Calculated properties

* filled β-cristobalite-type CsTaN2 (Fd-3m): r²SCAN0 computed bandgap 4.04 eV; vs observed: band gap = 2.2 eV (powder, diffuse reflectance)
* WSe3O12 (C2), +2% uniaxial strain along [001]: PET-MAD-S 1.6 (machine-learned potential) mean atomic volume 9.8 Å³/atom
* NiO₂Sb (#20), NSP calculation: PBEsol DOS within ~0.4 eV of E_F 0.681 states/eV per atom, total energy relative to the FM-initialised calculation 183.6 meV per Ni atom
* PbSe₃TeZn₃ (#25): r2SCAN heat of formation -0.63 eV atom⁻¹
* HgPb₂S₄Sn (#10), constrained to the Pb₂SnHgSe₄ lattice: MS1 DOS within ~0.2 eV of E_F 0.086 states/eV per atom
* La₅Pb₄ (#12): BEEF-vdW DOS within ~0.2 eV of E_F 0.774 states/eV per atom
* CuBSSe (Cc), at 12 GPa: HSE06 lattice parameter a 7.115 Å, b lattice parameter 7.112 Å, unit-cell parameter c 5.638 Å, density ρ 5.452 g cm⁻³, mean nearest-neighbor separation 1.999 Å, minimum distance from Se to its nearest neighbors 2.020 Å
* Ag₃Al₅ (#8), -2% equibiaxial strain in (001): PET-MAD-S 1.6 (machine-learned potential) strain energy 6.025 meV atom⁻¹, mean in-plane normal stress in the tension-positive convention -3.100 GPa
* ordered ZnSe₀.₅Te₀.₅ (#156): PBEsol effective mass of electrons 0.10 m0
* MnSe₄SiTl₂ (#121): PBEsol effective mass of electrons 0.31 m0
* BaYSe2Cl (P4/mmm): PET-MAD-S 1.6+D3(BJ) (machine-learned potential) mean atomic volume 31.1 Å³/atom
* AuCuSb₂Sr₄ (#123): r2SCAN density ρ 5.824 g cm⁻³, mean nearest-neighbor separation 3.407 Å, lattice parameter a 5.572 Å, unit-cell parameter c 7.849 Å, Sb-site bond length averaged over the 8 nearest neighbours 3.407 Å